DFT results

Cu$_{2}$SiSeO$_{6}$ in Immm, no. 71; r²SCAN+rVV10; volume per atom 11 Å³ per atom
Cd2Zn3O5 in Cmc21; DFT-r2SCAN; volume per atom 13 Å³ per atom
Ca$_{2}$Fe$_{2}$TaN$_{5}$ in Pca2$_{1}$, no. 29; DFT-r2SCAN; volume per atom 14 Å³ per atom
LaIrAs in I4$_{1}$md, no. 109; revTPSS; volume per atom 22 Å³ per atom
Al$_{2}$WN$_{4}$ in R$\bar{3}$, no. 148; DFT-r2SCAN; volume per atom 13 Å³ per atom
Mo$_{2}$Te$_{3}$ in R$\bar{3}$, no. 148; r²SCAN+rVV10; volume per atom 25 Å³ per atom
SrZn3O4 in P21; DFT-r2SCAN; volume per atom 14 Å³ per atom
ZrNbSi$_{2}$ in Pmn2$_{1}$, no. 31; DFT-r2SCAN; volume per atom 16 Å³ per atom
cobalt monoboride in Cmcm, no. 63, no spin; DFT-r2SCAN; volume per atom 8 Å³ per atom; vs measured: CoB (Pnma): volume 7.86 Å³/atom (diffraction)
BaBiCuF$_{7}$ in P$\bar{1}$, no. 2; DFT-r2SCAN; volume per atom 14 Å³ per atom
LaAl$_{4}$Si$_{3}$ in Cmcm, no. 63; DFT-PBEsol; volume per atom 19 Å³ per atom
Ca$_{3}$RuInP$_{4}$ in C2/m, no. 12; DFT-r2SCAN; volume per atom 22 Å³ per atom
Sc$_{2}$Ir$_{5}$AlB$_{2}$ in Pmmm, no. 47; DFT-r2SCAN; volume per atom 14 Å³ per atom
Ni$_{2}$O(SO$_{4}$) in I4$_{1}$/amd, no. 141; r²SCAN+U; volume per atom 11 Å³ per atom
La$_{2}$Mg$_{2}$Te$_{5}$ in P$\bar{4}$m2, no. 115; r²SCAN+rVV10; volume per atom 35 Å³ per atom
CoNiGaAs in Pmn21; DFT-r2SCAN; volume per atom 13 Å³ per atom
GeSb$_{2}$Se$_{6}$ in P1, no. 1; r²SCAN+rVV10; volume per atom 29 Å³ per atom
Li2MgMn2O6 in C2221; DFT-r2SCAN; volume per atom 10 Å³ per atom
TcOsSb$_{4}$ in P2/m, no. 10; DFT-r2SCAN; volume per atom 22 Å³ per atom
CuHfTaTe5 in C2/m, no spin; r²SCAN+rVV10; volume per atom 28 Å³ per atom
Hf$_{2}$B in P6$_{3}$/mmc, no. 194; DFT-r2SCAN; volume per atom 16 Å³ per atom
YGePo in P2$_{1}$/m, no. 11, no spin; DFT-r2SCAN; volume per atom 27 Å³ per atom
LuVSi in P$\bar{6}$2m, no. 189; DFT-r2SCAN; volume per atom 18 Å³ per atom
manganese disulphide in I$\bar{4}$2d, no. 122; r²SCAN+rVV10; volume per atom 21 Å³ per atom; vs measured: MnS2 (Pa-3): volume 18.76 Å³/atom (diffraction)
FeAlTiTe4 in P3m1; DFT-r2SCAN; volume per atom 30 Å³ per atom
ScSiBO$_{5}$ in P2$_{1}$/c, no. 14; DFT-r2SCAN; volume per atom 10 Å³ per atom
VPt$_{2}$Al$_{3}$ in P4/mmm, no. 123; DFT-r2SCAN; volume per atom 14 Å³ per atom
NiPtS$_{2}$ in P2/m, no. 10; r²SCAN+rVV10; volume per atom 16 Å³ per atom
YGa$_{4}$N$_{5}$ in Cmc2$_{1}$, no. 36; DFT-r2SCAN; volume per atom 12 Å³ per atom
Cu$_{3}$Nb$_{2}$N$_{3}$S in P1, no. 1; r²SCAN+rVV10; volume per atom 12 Å³ per atom
Ni$_{2}$MoS$_{5}$ in P$\bar{6}$m2, no. 187; r²SCAN+rVV10; volume per atom 16 Å³ per atom
Ti2GaSi in P4/mmm; DFT-r2SCAN; volume per atom 15 Å³ per atom